Simulation summary

| Formula | Space group | Theory | Remark | Result | experiment |
|---|---|---|---|---|---|
| orthorhombic YO(IO3) | Pca2_1, orthorhombic | r2SCAN | - | crystal density 5.48 g/cm3; E_compound − E_competing phases 3 meV per atom; cohesive energy (E_coh) 4.67 eV per atom | - |
| cubic Zr3O4F4 | P-43m, cubic | HSE06 | - | computed E_gap 5.76 eV | - |
| orthorhombic BaCu2Se2 | - | r2SCAN+rVV10 | - | magnetic moment per atom 0.00 μB/atom | - |
| rhombohedral ScTiN2 | R-3m, rhombohedral | r2SCAN | - | e-ph-limited resistivity at 300 K, minimised over current direction 14.61 μΩ-cm; resistivity anisotropy ρ_max/ρ_min 1.07; Ziman resistivity ρe-ph at T = 77 K (r²SCAN) 0.74 μΩ-cm; phonon-limited temperature coefficient of resistivity α (r2SCAN, 300 K) 0.489 % per K; r2SCAN Drude scattering time τ at 300 K 9.7 fs; intraband plasma energy at the r2SCAN level 5.74 eV | - |
| TlPb4CuTe5 | I-4 | HSE06 | - | computed E_gap 1.04 eV | - |
| tetragonal Tl4BaCl6 | P4/mmm, tetragonal | r2SCAN+rVV10 | - | formation energy per atom -1.68 eV per atom | - |
| tetragonal HfTaTc | P4/nmm, tetragonal | r2SCAN | - | formation energy per atom -0.39 eV per atom | - |
| tetragonal ThNi2Be2C | I4/mmm, tetragonal | r2SCAN | - | volume per atom 12.8 Å³/atom | - |
| AlNbO4 | I41md | r2SCAN | - | r2SCAN electronic dielectric constant 4.77 | - |
| rhombohedral Y2PS | R-3m, rhombohedral | r2SCAN | - | formation energy per atom -2.14 eV per atom | - |
| double perovskite Cs2NaScF6 | - | r2SCAN | without LO-TO splitting | maximum zone-center phonon frequency (no LO-TO splitting) 481 cm-1 | - |
| tetragonal Li2RaBi2 | P4/nmm, tetragonal | r2SCAN+rVV10 | - | transparency bandwidth above the lowest plasmon energy 0.25 eV; spectral width of the hyperbolic region 1.19 eV; chroma 27; CIE 1976 lightness (L*) 51; a* 20; b* value -18 | - |
| tetragonal Pt3Ga | P4/mbm, tetragonal | linear response in r2SCAN | - | EPC constant λ 0.38 | - |
| cubic Sr2FeH6 | Fm-3m, cubic | r2SCAN+rVV10 | - | formation energy per atom -0.60 eV per atom | - |
| tetragonal BaMg2Tl2 | I4/mmm, tetragonal | r2SCAN | - | computed E_gap 0.00 eV | - |
| orthorhombic KAg2P | Fddd, orthorhombic | r2SCAN+rVV10 | without LO-TO splitting | maximum zone-center phonon frequency (no LO-TO splitting) 424 cm-1 | - |
| Li4Mg2AlSi | P-4m2 | r2SCAN | - | volume per atom 17.1 Å³/atom | - |
| orthorhombic Cs3Tl5 | Cmcm, orthorhombic | r2SCAN+rVV10 | - | highest plasma frequency ωp in any direction 2.02 eV; ratio of the largest to the intermediate principal plasma frequency 1.2 | - |
| LiMgPd2 | P4/mmm | phonons alone in PBEsol, at 300 K | - | electron mean free path λ (300 K) 47.1 nm | - |
| cubic MgPtSe | F-43m, cubic | r2SCAN | - | volume per atom 19.2 Å³/atom | - |
| cubic RbAu2 | Fd-3m, cubic | r2SCAN | - | formation energy per atom -0.23 eV per atom | - |
| hexagonal Na3Sb | P6_3/mmc, hexagonal | r2SCAN | - | magnetic moment per atom 0.00 μB/atom | - |
| RbCdSb | P213 | r2SCAN | - | formation energy per atom -0.46 eV per atom | - |
| InBr3 | R-3c | r2SCAN+rVV10 | - | volume per atom 28.9 Å³/atom | InBr3 (C2/m): volume 30.33 Å³/atom (diffraction) |
| layered LiTiO2 | R-3m | PBEsol | - | crystal density 4.08 g/cm3; electronic density of states at the Fermi level N(EF) 0.39 per eV per atom | LiTiO2 (Fm-3m): density 3.8 g/cm³ (powder, cubic, disordered Li and Ti) |
| trigonal ordered W0.5Mo0.5Se0.5S1.5 | P3m1, trigonal | r2SCAN+D4 | - | electron density-of-states effective mass 1.88 mₑ; minimum energy separation to the next conduction band for states near the CBM 0.10 eV; electron effective mass in the lightest direction 0.37 mₑ; electron effective mass in the heaviest direction 3.06 mₑ; energy separation to the next conduction band at the CBM 0.14 eV; density of states effective mass of holes mdh 1.07 mₑ | - |
| Ag2SrSiTe4 | I222 | r2SCAN | - | crystal density 5.64 g/cm3; E_compound − E_competing phases 14 meV per atom; cohesive energy (E_coh) 3.23 eV per atom | - |
| CuPt-ordered In0.5Ga0.5As | - | HSE06 | - | computed lowest direct bandgap 0.50 eV | In0.5Ga0.5As (alloy, F-43m): band gap 0.81 eV |
| antiperovskite La3AlN | Pm-3m, cubic | r2SCAN | - | logarithmic average phonon frequency ω_log in r2SCAN 13.5 meV; intrinsic London penetration depth calculated with r²SCAN 71 nm; clean-limit coherence length (r2SCAN) 3490 nm; r2SCAN-calculated λ × mean-squared phonon energy 137 meV² | - |
| rhombohedral Tl3SbS3 | R3m, rhombohedral | r2SCAN+rVV10 | - | computed lowest direct bandgap 1.59 eV | - |
| trigonal NaLiMnSe2 | P3m1, trigonal | HSE06 | - | computed E_gap 2.96 eV | - |
| Zr3Pt3Sb4 | I-43d | r2SCAN | - | crystal density 10.60 g/cm3; E_compound − E_competing phases 64 meV per atom; cohesive energy (E_coh) 5.34 eV per atom | - |